Simulation summary

r2SCAN meta-GGA run on trigonal ZrSiC2 [P3m1, trigonal], biaxially strained by -1.6% in the (0001) plane (remark: without LO-TO splitting) finished: top optical phonon = 850 cm⁻¹
DFT (PBE) run on hieratite (K2SiF6) (remark: without LO-TO splitting) finished: top optical phonon = 692 cm⁻¹ [experiment: highest zone-centre phonon = 722 cm⁻¹ (cubic, powder, infrared and INS)]
PET-OMat-S (machine-learned potential) run on tetragonal HfCrN2 [P4/mmm, tetragonal] (remark: without LO-TO splitting) finished: top optical phonon = 515 cm⁻¹
DFT-LDA run on rock-salt ScN (remark: without LO-TO splitting) finished: top optical phonon = 317 cm⁻¹ [experiment: ScN (Fm-3m): highest zone-centre phonon = 340.7 cm⁻¹ (film, spectroscopic ellipsometry)]
rev-vdW-DF2 run on tetragonal SnZnO2 [P4/nmm, tetragonal] (remark: without LO-TO splitting) finished: top optical phonon = 525 cm⁻¹
DFT-LDA run on SnS, two-dimensional (2D) nanosheet, +0.8% uniaxial strain along the shortest lattice vector (remark: without LO-TO splitting) finished: top optical phonon = 299 cm⁻¹
MACE-MPA-0 (machine-learned potential) run on orthorhombic ordered Si0.5Ge0.5 [Pmma, orthorhombic] (remark: without LO-TO splitting) finished: top optical phonon = 413 cm⁻¹ [experiment: Si0.5Ge0.5 (diamond-type random alloy, Fd-3m): highest zone-centre phonon = 490 cm⁻¹ (film, 300 K, Raman scattering)]
rev-vdW-DF2 run on tetragonal In2AlAs3 [I-4m2, tetragonal] (remark: without LO-TO splitting) finished: top optical phonon = 335 cm⁻¹
DFT (PBE) run on trigonal Cs2RbGe3I9 [P-3m1, trigonal] (remark: without LO-TO splitting) finished: top optical phonon = 135 cm⁻¹
SevenNet-0+D3(BJ) (machine-learned potential) run on hexagonal BiVC2 [P63mc, hexagonal], (0001) biaxial strain, ε∥ = +2.4%, ε⊥ = 0 (remark: doubtful: it relaxed to a cell whose proportions differ from the given one's by over 8%; without LO-TO splitting) finished: top optical phonon = 777 cm⁻¹
DFT (PBE) run on K2PdC2 [P-3m1], +2.4% uniaxial strain along [0001], other dimensions held (remark: without LO-TO splitting) finished: top optical phonon = 1784 cm⁻¹ [experiment: unstrained K2PdC2 (P-3m1): highest zone-centre phonon = 1850 cm⁻¹ (powder, Raman)]
PET-MAD-S 1.6 (machine-learned potential) run on orthorhombic Sn2GePb [Pmm2, orthorhombic] (remark: without LO-TO splitting) finished: top optical phonon = 207 cm⁻¹
PET-OMAD-S (machine-learned potential) run on rhombohedral LiAlPCl [R3m, rhombohedral] (remark: without LO-TO splitting) finished: top optical phonon = 505 cm⁻¹
BLYP run on LuGa3 [Pm-3m], +4.5% uniaxial strain along [111], other dimensions held (remark: without LO-TO splitting) finished: top optical phonon = 149 cm⁻¹
DFT (PBEsol) run on cubic FeZn [Pm-3m, cubic] (remark: without LO-TO splitting) finished: top optical phonon = 276 cm⁻¹
Tersoff (force field) run on zinc-blende ZnO, uniaxially strained by +3% along [111], zero transverse strain (remark: without LO-TO splitting) finished: top optical phonon = 636 cm⁻¹ [experiment: unstrained ZnO (P63mc): highest zone-centre phonon = 551.7 cm⁻¹ (single crystal, 10 K, inelastic neutron scattering)]
PET-OMAD-S (machine-learned potential) run on rhombohedral ordered In0.5Ga0.5N [R3m, rhombohedral] (remark: without LO-TO splitting) finished: top optical phonon = 642 cm⁻¹
PBE+D4 run on delafossite CuInO2 [R-3m] (remark: without LO-TO splitting) finished: top optical phonon = 645 cm⁻¹ [experiment: highest zone-centre phonon = 678 cm⁻¹ (3-layer polytype, powder, Raman)]
PET-MAD-S 1.6 (machine-learned potential) run on tetragonal Y2ScInN4 [I-4m2, tetragonal] (remark: without LO-TO splitting) finished: top optical phonon = 465 cm⁻¹
PET-MAD-S 1.6 (machine-learned potential) run on orthorhombic Ru3Ti [Immm, orthorhombic] (remark: without LO-TO splitting) finished: top optical phonon = 278 cm⁻¹
PET-OMAD-S (machine-learned potential) run on cubic CaAu2In [Fm-3m, cubic], at the lattice parameters of YAu2In (remark: without LO-TO splitting) finished: top optical phonon = 207 cm⁻¹
MACE-MPA-0 (machine-learned potential) run on tetragonal Tl2InGaSe4 [I-42m, tetragonal] (remark: without LO-TO splitting) finished: top optical phonon = 229 cm⁻¹
PBE+D3(BJ) run on tetragonal CuSnO2 [I4mm, tetragonal] (remark: without LO-TO splitting) finished: top optical phonon = 493 cm⁻¹
PET-OMAD-S (machine-learned potential) run on monoclinic In3V3N8 [Pm, monoclinic] (remark: without LO-TO splitting) finished: top optical phonon = 941 cm⁻¹